At the r²SCAN level, Cd5PbSSe5 [R3] shows a ΔEf of -0.69 eV/atom.

According to r2SCAN+D3(BJ)-ATM, HgZnS2 [R3m] has a ΔEf of -0.61 eV/atom.

At the SevenNet-0 (machine-learned potential) level, CoSnSi [P2_1/m] shows a ΔEf of -0.30 eV/atom.

At the HSE06 level, BaLa2O4 [Fd-3m] shows a ΔEf of -3.26 eV/atom.

According to r²SCAN, Zr4CN2 [I4/mmm] (remark: doubtful: two programs disagree under PBEsol) has a ΔEf of -1.45 eV/atom.

According to PBEsol, Ba2Zn3Ag [R-3m] has a ΔEf of -0.11 eV/atom.

At the PBEsol level, CsInCl3 [Fm-3m] shows a ΔEf of -1.50 eV/atom.

According to r²SCAN, fluorite-type stannic oxide has a ΔEf of -1.59 eV/atom. As measured, SnO2 (P42/mnm) has a formation enthalpy of -580.9 kJ/mol (298 K, Barin thermochemical tables).

At the BEEF-vdW level, BaZnGa2Mg [I-4m2] shows a ΔEf of -0.35 eV/atom.

At the LDA level, CaB2SiO6 [R-3] (remark: doubtful: it includes the strain energy of another functional's geometry) shows a ΔEf of -3.10 eV/atom.

According to PBEsol, Zr2SSeTe2 [Imm2] has a ΔEf of -0.99 eV/atom.

According to LDA, Zr2Ta2Cu [I4/mmm] has a ΔEf of -0.03 eV/atom.

According to PET-OMAD-S (machine-learned potential), MgInAlSe4 [I-4] has a ΔEf of -0.83 eV/atom.

At the SG4 level, TiNbWAl9 [Fmm2] (remark: doubtful: it includes the strain energy of another functional's geometry) shows a ΔEf of -0.34 eV/atom.

According to PBEsol, Nb3Fe3Ni3In2Ga [Imm2] has a ΔEf of -0.14 eV/atom.

According to HSE06, Ru3Sb2 [P-3m1] has a ΔEf of -0.01 eV/atom.

At the HSE06 level, LaZn2Ge2 [C2/m] (remark: doubtful: it includes the strain energy of another functional's geometry) shows a ΔEf of -0.52 eV/atom.

According to HSE06+D3(BJ), TiBrCl2 [P1] has a ΔEf of -1.83 eV/atom.

According to BLYP, Ba2La2NaAgS6 [Amm2] (remark: doubtful: it includes the strain energy of another functional's geometry) has a ΔEf of -1.91 eV/atom.

At the PBEsol level, Pb2ZnSnTe4 [P4mm] shows a ΔEf of -0.24 eV/atom.

According to LDA, Cs3RbTe2 [P-4m2] has a ΔEf of -1.06 eV/atom.

At the SevenNet-l3i5 (machine-learned potential) level, Sr2Al3Ga5S14 [P1] shows a ΔEf of -1.06 eV/atom.

According to HSE06, In4AlBi2Sb3 [P1] (remark: doubtful: it includes the strain energy of another functional's geometry) has a ΔEf of -0.16 eV/atom.

According to SOGGA, Pb2Hg2Se3Te [R3m] has a ΔEf of -0.14 eV/atom.